{"compound": "V5Al3", "space_group": "I4/mmm", "system": "(100) surface, 7.3 Å film", "method": "HISS", "electronic DOS in a window of about ±0.2 eV centered on the Fermi energy [states/eV per atom]": 0.548}
{"compound": "NbRu2Fe", "space_group": "P4/mmm", "system": "(110) surface, 6.6 Å film", "method": "PBEsol", "surface formation energy [J/m^2]": 2.52}
{"compound": "Mg3ZnO4", "space_group": "P4/nmm", "system": "(100) surface, 7.5 Å film", "method": "vdW-DF3-opt2", "electron affinity (EA) [eV]": 3.66}
{"compound": "TiNbMnRu", "space_group": "P4mm", "system": "Re substituting for Mn, 1 in 8", "method": "HSE12s", "electronic DOS in a window of about ±0.4 eV centered on the Fermi energy [states/eV per atom]": 0.233}
{"compound": "Ru2Rh3Pt4", "space_group": "C2/m", "method": "r²SCAN", "minimum distance between any two atoms [Å]": 2.629}
{"compound": "Sc2C", "space_group": "P-3m1", "system": "Pt substituting for Sc, 1 in 18", "method": "r2SCAN+rVV10", "electronic DOS in a window of about ±0.4 eV centered on the Fermi energy [states/eV per atom]": 0.595}
{"compound": "cubic double perovskite Sr2AlTaO6", "system": "In incorporated on the Sr sublattice, x_In = 25%", "method": "MS1", "remark": "doubtful: the moment doesn't fit the electron count, so bands are partly filled on this k-mesh", "theoretical largest energy gap near the Fermi level [eV]": 0.880, "theoretical ε(lowest unoccupied) − ε(highest occupied) [eV]": 0.000}
{"compound": "Zn2PAt", "space_group": "I-42d", "system": "(110) surface, 6.3 Å film", "method": "HSE12", "ionization potential [eV]": 6.67}
{"compound": "LaPd4ZnAl2", "space_group": "R-3m", "system": "neutral La-on-Al antisite, simulation box of 32 atoms", "method": "HSE06", "electronic DOS in a window of about ±0.4 eV centered on the Fermi energy [states/eV per atom]": 0.360}
{"compound": "AlSiP3", "space_group": "Pnma", "system": "(100) surface, t_film = 8.8 Å", "method": "MS0", "remark": "doubtful: the cells may differ in a second way, such as a distortion that only some of them made, so their differences needn't come from the stated change", "ionization potential [eV]": 5.07}
{"compound": "LaYCu2", "space_group": "Fm-3m", "method": "PET-OMat-S (machine-learned potential)", "volume per atom [Å³ per atom]": 22.7}
{"compound": "Rh3NiB2", "space_group": "C2/m", "method": "HSE06", "remark": "doubtful: it includes the strain energy of another functional's geometry", "ΔEf [eV atom⁻¹]": -0.36}
{"compound": "PbSnPo2", "space_group": "R-3m", "system": "(11-20) surface, t_film = 4.6 Å", "method": "HSE06", "remark": "doubtful: it includes the strain energy of another functional's geometry", "surface formation energy [J/m^2]": 0.15}
{"compound": "Sb2SeTe2", "space_group": "P-1", "system": "sheet, 2 layers", "method": "MS1", "ionization potential [eV]": 4.95}
{"compound": "IrRh4", "system": "(110) film, about 8 Å thick ({210} on the underlying cubic axes), with Co for the outermost Rh", "method": "PBEsol", "work function [eV]": 4.62}
{"compound": "Sn3O4", "space_group": "P21/c", "system": "Ti incorporated on the Sn sublattice (6-fold site), 1-in-12 replacement", "method": "DSH", "theoretical largest energy gap near the Fermi level [eV]": 2.861, "theoretical ε(lowest unoccupied) − ε(highest occupied) [eV]": 2.861, "expt.": "Sn3O4 (P21/c): band gap 2.46 eV (powder, nanostructure, UV-vis diffuse reflectance)"}